- BaHg2P2 (I41/amd): HSE06 theoretical direct band gap 1.36 eV
- Hg3SeS3 (P1): r2SCAN+rVV10 theoretical band gap 0.92 eV
- Sc6FeSb2 (P-62m): r2SCAN ratio of the DOS at EF to the average DOS on the emptier side 0.72, average density of states on the emptier side 0.90 per eV per atom
- BiCoO3 (P21/c): r2SCAN+U density 9.20 g cm⁻³, signed distance to the hull of all other phases (positive above) 102 meV per atom, electronic DOS g(EF) 0.47 per eV per atom
- Cs3AuO3 (C2/m): HSE06 volume per atom 24.3 Å³/atom
- BaF2 (P4/nmm): r2SCAN volume per atom 18.1 Å³/atom [expt.: BaF2 (Fm-3m): volume 19.86 Å³/atom (diffraction)]
- CdInAsS (P3m1): HSE06 with spin-orbit coupling difference between the direct and fundamental band gaps (HSE06+SOC) 0.00 eV, HSE06 band gap reduction due to spin-orbit coupling 0.12 eV
- alpha-CrF4: r2SCAN+U+rVV10 magnetic moment 0.00 μB/atom